Task: estimate the MACE-MPA-0 (machine-learned potential) result for kagome LuMn₆Sn₆ ((0001) in-plane biaxial strain of +1%).
Answer: volume 18.5 A^3/atom

Task: estimate the PBE result for Al₃AsP₂ [P3m1] (uniaxially strained by +1% along [0001]).
Answer: volume 21.9 A^3/atom

Task: estimate the rigid-ion Morse (force field) result for O₄SiZr [Imm2].
Answer: volume 25.1 A^3/atom
In the lab, O4SiZr (I41/amd) shows a volume of 10.91 Å³/atom (diffraction).

Q: What does PBEsol give for K₂Te₃ [Pnma] (sheared by +2.4% between the [010] and [001] axes)?
A: The harmonic average of the effective mass of holes over crystal directions is 1.260 m_0, the strain energy per atom is 0.439 meV atom⁻¹ and the τ is 0.167 GPa.

Task: estimate the GFN1-xTB (tight binding) result for GeN₄Si₂ [P2₁/m] ((001) in-plane biaxial strain of -3%).
Answer: CBM effective mass 0.89 m_0

Q: What does r2SCAN give for marcasite-type RuSb₂ [Pnnm] ((001) in-plane biaxial strain of -1%)?
A: The strain energy per atom is 4.658 meV atom⁻¹ and the mean in-plane normal stress in the tension-positive convention is -3.458 GPa.

Task: estimate the MACE-MPA-0 (machine-learned potential) result for AgCu₃Pt [R3m] (remark: without LO-TO splitting).
Answer: maximum zone-center phonon frequency (no LO-TO splitting) 222 cm⁻¹

Task: estimate the PBE result for BaHfO₆Ti₂ [R32] (P = 6 GPa).
Answer: magnetic moment per atom 0.13 Bohr magnetons per atom

Task: estimate the r2SCAN result for Bi₂NiZn [P3̄m1].
Answer: density of states within about 0.2 eV of the Fermi energy 0.425 states/eV per atom and mean magnitude of the group velocity on the Fermi surface 6.285 10⁵ m/s

Task: estimate the PBE+D3 result for CLi₄OSe₆ [P31m].
Answer: volume 18.4 A^3/atom

Task: estimate the PBE result for BaO₆PbSn₂ [Amm2] ((001) in-plane biaxial strain of +3%, no out-of-plane cell relaxation) (remark: doubtful: the gap is so narrow that the bands may be crossed or inverted).
Answer: theoretical band gap 0.08 eV

Q: What does PBE+SOC give for HgK₂O₂ [I4/mmm] (uniaxially strained by +1% along [110])?
A: The theoretical smallest valence-to-conduction band gap at the same k-point is 1.999 eV.

Q: What does PET-OMat-S (machine-learned potential) give for C₂NbSi [P4̄m2] (ordered Pm structure with 67% unlike-atom pairs)?
A: The volume is 12.5 A^3/atom.

Q: What does r2SCAN give for NbMo [Cmm2] (-0.5% biaxial strain in the (001) plane)?
A: The theoretical band gap is 0.00 eV.

Q: What does TPSS give for Fe3Co [Cmmm]?
A: The magnetic moment per atom is 2.18 Bohr magnetons per atom.
Experiment gives Fe3Co (phase not stated) a saturation moment per atom of 2.5 μB (approximate peak value of Fe-Co alloys near this composition).

Task: estimate the SevenNet-l3i5 (machine-learned potential) result for CoCu₃Pt₃ [Imm2] ((001) in-plane biaxial strain of +0.75%).
Answer: strain energy per atom 0.972 meV atom⁻¹ and mean in-plane normal stress in the tension-positive convention 1.581 GPa